First-principles data

r²SCAN0 gives α-CuInSe2 a mean atomic volume of 24.4 Å³/atom. Experimentally, it has a volume of 24.24 Å³/atom (diffraction).

PBEsol gives ordered CaSe0.25Te0.75 [R3m] a mean atomic volume of 40.6 Å³/atom.

PBEsol gives AgCu [P4/nmm] (lattice parameters set to RhCu values) (remark: doubtful) a mean Fermi speed of 10.13 10⁵ m/s.

GFN1-xTB (tight binding) gives cubic spinel ZnGa2O4 (uniaxial [110] strain of +3%) (remark: without LO-TO splitting) a highest optical phonon frequency at Γ of 504 cm^-1. Experimentally, unstrained ZnGa2O4 (Fd-3m) has a highest zone-centre phonon of 714 cm⁻¹ (Raman).

N12 gives InGaP2 [Cmmm] (at 1.5 GPa) a static dielectric constant of 11.2.

HLE16 gives Cs2VMnF6 [Fm-3m] a largest atomic spin magnetic moment of 4.742 μ_B.

r²SCAN gives Ca4AsSe2Cl [I4/mmm] a mean electronic dielectric constant ε_∞ of 5.337 and a mean long-wavelength refractive index of 2.310.

optPBE-vdW gives MoCo4 [I4/m] a ΔE_f of 0.04 eV per atom.